AgCuTe4Tl2 [I-4]
functional: PET-MAD-S 1.6 (machine-learned potential)
remark: without LO-TO splitting
highest optical phonon frequency at Γ: 169 1/cm

VPd [Pmma], +1.5% uniaxial strain along [100]
functional: hybrid DFT (HSE06)
remark: without LO-TO splitting
highest optical phonon frequency at Γ: 229 1/cm

AgIn2Sb [Cm]
functional: DFT (PBEsol)
remark: without LO-TO splitting
highest optical phonon frequency at Γ: 131 1/cm

wurtzite zinc selenide [P63mc], under 2 GPa pressure
functional: DFT (PBEsol)
remark: without LO-TO splitting
highest optical phonon frequency at Γ: 225 1/cm
lab value: ZnSe (zinc blende, F-43m) at ambient pressure: highest zone-centre phonon 205 cm⁻¹ (powder, 300 K, Raman scattering)